Simulation summary

crystal  symmetry  system  theory  remark  result  experimental value
dimercury difluoride  I4/mmm  -  PBEsol  -  cell length a 3.681 angstrom; unit cell dimension c 10.884 angstrom  a = 3.67, c = 10.9 Å (D3_1 type)
Sn3Ce  Pm-3m  -  BEEF-vdW  -  shear modulus (isotropic average) 30.4 GPa; isotropic Young's modulus 76.6 GPa; Poisson's ratio (polycrystalline average) 0.258; single-crystal elastic constant C11 81.1 GPa; single-crystal elastic constant C12 38.6 GPa; single-crystal elastic constant C13 38.6 GPa  Young's modulus 69 GPa (nanoindentation), C11 81 GPa
delta-Y2S3  P21/m  -  MS2  -  cell volume per atom 24 Å³/atom  volume 23.57 Å³/atom (293 K, diffraction)
PrFe4P12  Im-3  -  B3LYP  -  cell length a 7.894 angstrom  a = 7.815 Å (X-ray diffraction)
ZrGeTe4  Cmc21  -  r2SCAN  -  cohesive energy per atom 3.71 eV atom⁻¹  -
gamma-copper monobromide  F-43m  -  vdW-DF2  -  cell volume per atom 26 Å³/atom  volume 23.03 Å³/atom (diffraction)
Tb4GaSbS9  Aea2  -  r2SCAN  4f levels left out  calculated minimum direct band gap 2.65 eV  band gap 2.44 eV (orthorhombic)
2H-molybdenum(IV) selenide  P6_3/mmc  -  LAK  -  single-crystal elastic constant C33 31.0 GPa; single-crystal elastic constant C44 7.3 GPa; single-crystal elastic constant C66 60.0 GPa  C33 54.9 GPa (femtosecond pump-probe), C44 17.75 GPa (Raman spectroscopy), C66 71 GPa (single crystal, micro-Brillouin light scattering)
Ba3Gd2P4S16  Pbcn  -  PBE  -  local spin moment on Gd 6.89 μ_B  -
iron trigallide  P4_2/mnm  -  PBE  -  cell length a 6.265 angstrom; unit cell dimension c 6.573 angstrom  a = 6.26, c = 6.58 Å (diffraction)
cubic double perovskite barium magnesium tungstate  -  r2SCAN-optimized structure  HSE06  -  calculated minimum direct band gap 4.39 eV  -
osmium sesquisilicide  Pbcn  -  r2SCAN+D3  -  cell volume per atom 14 Å³/atom  volume 13.74 Å³/atom (diffraction)
YbP  Fm-3m  -  LDA  -  bulk elastic modulus 78 GPa  bulk modulus 104 GPa (295 K, synchrotron powder X-ray diffraction under pressure)
β-plumbous fluoride  -  -  optB88-vdW  -  cell volume per atom 18 Å³/atom  volume 18.02 Å³/atom (diffraction)
chromium(III) oxide chloride  Pmmn  -  HSEsol  -  total magnetic moment per atom 1.0 μB per atom  -
sillenite Bi12GeO20  -  r2SCAN-optimized structure  HSE06 with spin-orbit coupling  -  calculated minimum direct band gap 3.53 eV  -